Compound, Symmetry, System, Method, Result, observed
TiGeSi, F222, -, DFT (r2SCAN), "near-Fermi-level density of states (DOS, window half-width ≈ 0.2 eV) 0.341 states/eV per atom", -
BaZrAu4Al4, P4mm, at p = 8 GPa, revPBE, "near-Fermi-level density of states (DOS, window half-width ≈ 0.2 eV) 0.498 states/eV per atom", -
layered perovskite Sr2RuO4, -, +3% biaxial strain parallel to (100), DFT (PBE), "near-Fermi-level density of states (DOS, window half-width ≈ 0.2 eV) 0.465 states/eV per atom; spin polarization near EF 3.52 %; average in-plane stress (tensile positive) 5.586 GPa", -
Mg2AsBr, R-3m, at p = 10 GPa, AM05, "near-Fermi-level density of states (DOS, window half-width ≈ 0.2 eV) 0.251 states/eV per atom; average band velocity magnitude at EF 4.264 10⁵ m/s", -
ZrVSiN, R3m, -, DFT (r2SCAN), "near-Fermi-level density of states (DOS, window half-width ≈ 0.2 eV) 0.533 states/eV per atom; average band velocity magnitude at EF 3.176 10⁵ m/s", -
NbMo2, P-3m1, -, DFT (r2SCAN), "near-Fermi-level density of states (DOS, window half-width ≈ 0.2 eV) 0.510 states/eV per atom", -
BiVC2, P3m1, -, r2SCAN+rVV10, "near-Fermi-level density of states (DOS, window half-width ≈ 0.2 eV) 0.462 states/eV per atom", -
Ti2Nb3Mo3, Pmm2, +2.4% biaxial strain parallel to (010), DFT-LDA, "near-Fermi-level density of states (DOS, window half-width ≈ 0.2 eV) 1.321 states/eV per atom", -
LuYHg6, R-3m, -, DFT (r2SCAN), "near-Fermi-level density of states (DOS, window half-width ≈ 0.2 eV) 0.352 states/eV per atom", -
SrPbNb2O6, P4/mmm, -, DFT (PBE), "near-Fermi-level density of states (DOS, window half-width ≈ 0.2 eV) 0.326 states/eV per atom", -
ε-FeSi-type NiSi, -, -1.2% biaxial strain parallel to (001), PW91, "near-Fermi-level density of states (DOS, window half-width ≈ 0.2 eV) 0.327 states/eV per atom", -
TiMo2NbSi4, Pmm2, -, SCAN, "near-Fermi-level density of states (DOS, window half-width ≈ 0.2 eV) 0.470 states/eV per atom", -
CaMn2Ge2, I4/mmm, -, DFT (PBE), "near-Fermi-level density of states (DOS, window half-width ≈ 0.2 eV) 0.555 states/eV per atom; spin polarization near EF -32.41 %; maximum local spin moment 2.277 μ_B", "ordered moment = 2.7 μB (for Mn, roughly, at 2 K, by neutron diffraction)"
ordered NiSi0.25Ge0.75, Cm, -, optB88-vdW, "near-Fermi-level density of states (DOS, window half-width ≈ 0.2 eV) 0.360 states/eV per atom", -
Ti2HfCN2, I4/mmm, -, SCAN, "near-Fermi-level density of states (DOS, window half-width ≈ 0.2 eV) 0.355 states/eV per atom", -
ordered Hf0.5Ti0.5Si2, Amm2, +1.5% [100] uniaxial strain, DFT (r2SCAN), "near-Fermi-level density of states (DOS, window half-width ≈ 0.2 eV) 0.212 states/eV per atom", -
Te, Pm-3m, -, DFT (r2SCAN), "near-Fermi-level density of states (DOS, window half-width ≈ 0.2 eV) 0.544 states/eV per atom; average band velocity magnitude at EF 16.09 10⁵ m/s", -
tetragonal FeS, -, -, DFT-LDA, "near-Fermi-level density of states (DOS, window half-width ≈ 0.2 eV) 0.513 states/eV per atom; average band velocity magnitude at EF 3.216 10⁵ m/s", -
MnNiB2P2, Pm, -, DFT (PBEsol), "near-Fermi-level density of states (DOS, window half-width ≈ 0.2 eV) 0.397 states/eV per atom; spin polarization near EF -7.54 %; maximum local spin moment 1.512 μ_B", -
Ta4VCN4, Cm, +3% axial strain along [001] at fixed cross-section, DFT (PBE), "near-Fermi-level density of states (DOS, window half-width ≈ 0.2 eV) 0.406 states/eV per atom; strain energy per atom 15.01 meV atom⁻¹; uniaxial tensile stress (negative in compression) 15.14 GPa", -
CoNi, P63/mmc, -, DFT (PBEsol), "near-Fermi-level density of states (DOS, window half-width ≈ 0.2 eV) 1.022 states/eV per atom; average band velocity magnitude at EF 3.199 10⁵ m/s; spin polarization near EF -69.85 %; maximum local spin moment 1.643 μ_B", "CoNi (alloy, Fm-3m): ordered moment = 1.8 μB (for Co, neutron diffuse scattering)"
AgCu2Sn, F-43m, -, LDA (VWN), "near-Fermi-level density of states (DOS, window half-width ≈ 0.2 eV) 0.230 states/eV per atom; average band velocity magnitude at EF 11.33 10⁵ m/s", -
MoGaAs, I4mm, "+1.6% biaxial strain in the (110) plane, other dimensions held", DFT (PBEsol), "near-Fermi-level density of states (DOS, window half-width ≈ 0.2 eV) 0.244 states/eV per atom; average band velocity magnitude at EF 3.554 10⁵ m/s; strain energy per atom 9.394 meV atom⁻¹; average in-plane stress (tensile positive) 5.996 GPa", -
CoNiB, Fmmm, -, DFT (PBE), "near-Fermi-level density of states (DOS, window half-width ≈ 0.2 eV) 0.804 states/eV per atom; spin polarization near EF -19.87 %; maximum local spin moment 0.655 μ_B", -